GGA-PBE run on ordered In0.5Ga0.5N (space group P3m1, #156), (0001) plane strained biaxially by +2.4% finished: computed band gap = 0.29 eV; vs experimental value: In0.5Ga0.5N (alloy, wurtzite, P63mc): band gap = 1.75 eV (film, 295 K, optical absorption)
r²SCAN run on CoNb (space group Pm-3m, #221) finished: incompressibility = 197 GPa
PBE+D3(BJ) run on wurtzite indium monophosphide (space group P6_3mc, #186) finished: incompressibility = 65 GPa; vs experimental value: InP (cubic, F-43m): bulk modulus = 71 GPa
GGA-PBEsol run on Cd2Sn2AsP3 (space group Pc) (remark: doubtful: it includes the strain energy of another functional's geometry) finished: energy difference ΔE with respect to the C2 ordered configuration = 26.67 meV/atom
LDA run on Ni2CoSi6 (space group P-3m1, #164), (0001) plane strained biaxially by +0.5% finished: average DOS within approximately ±0.2 eV of the Fermi level = 0.206 states/eV per atom
LDA run on ordered Sn0.1Si0.4Ge0.5 (space group I-4m2, #119), uniaxially strained by -0.5% along [110] finished: computed Eg^dir = 0.194 eV
GGA-PBE run on delta-tungsten mononitride (space group P-6m2, #187) finished: Debye temperature derived from elastic moduli = 490.8 K
HSE run on diarsenic tritelluride (As2Te3), two-dimensional (2D) nanosheet, uniaxially strained by -0.75% along a shortest lattice vector finished: computed Eg^dir = 1.254 eV
GGA-PBE run on Ti6CrC4Si (space group P-6m2, #187) finished: heat of formation = -0.69 eV atom⁻¹
GGA-PBE run on chalcopyrite copper gallium ditelluride, uniaxially strained by -0.75% along [001] finished: computed Eg^dir = 0.201 eV; vs experimental value: unstrained CuGaTe2 (chalcopyrite, I-42d): band gap = 1.2 eV (300 K)
HSE run on Ti4LaCa2LiO12 (space group I4/mmm, #139) finished: computed band gap = 3.44 eV
HSE06@PBE run on ordered Cs0.5Rb0.5LuSe2 (space group P-1, #2), atomic ordering with P-1 symmetry finished: computed band gap = 2.83 eV
WC run on AlAg (space group P-6m2, #187), (0001) plane strained biaxially by -1.6% finished: average DOS within approximately ±0.2 eV of the Fermi level = 0.225 states/eV per atom, mean Fermi speed = 9.803 10⁵ m/s
r²SCAN run on HgZnS2 (space group P3m1), at 2 GPa finished: a = 3.926 Å, unit-cell parameter c = 19.75 Å, volumetric mass density = 6.237 g/cc, average nearest-neighbor distance = 2.374 Å, minimum first-shell coordination distance d_min of Zn = 2.294 Å, distance from zinc to the furthest atom in its first coordination sphere = 2.374 Å
GGA-PBEsol run on MnCe2N2Cl2 (space group I4/mmm, #139) (remark: doubtful) finished: magnetization M = 0.22 μB/atom
GGA-PBE run on Ag2NaBr2I (space group P3m1, #156) finished: directionally averaged hole effective mass (harmonic mean) = 0.797 m₀